Simulation summary

## tetragonal Ba2YTaO6 (I4/m)
HSE results
calculated largest energy gap near the Fermi level: 5.060 eV
calculated E_LUMO − E_HOMO: 5.060 eV
lab value: Ba2YTaO6 (Fm-3m): band gap 4.6 eV (powder, diffuse reflectance)

## monoclinic MgCd4SeTe4 (Cm)
HSE06@PBE results
calculated largest energy gap near the Fermi level: 1.644 eV
calculated E_LUMO − E_HOMO: 1.644 eV

## monoclinic CaCrF5 (C2/c), substitutional O impurity at the F site (O_{F}) (site 2 of 3), site fraction 1/20
HSE results
calculated largest energy gap near the Fermi level: 3.154 eV
calculated E_LUMO − E_HOMO: 3.154 eV
net μ_spin per cell: 11 μ_B
max. atomic spin moment m_s: 2.549 μ_B

## monoclinic Rb2Li2ZrTe4 (C2), neutral Zr antisite on the Li site (Zr_{Li}) (site 2 of 2), 36-atom simulation cell
vdW-DF-C09 results
remark: doubtful
calculated largest energy gap near the Fermi level: 0.742 eV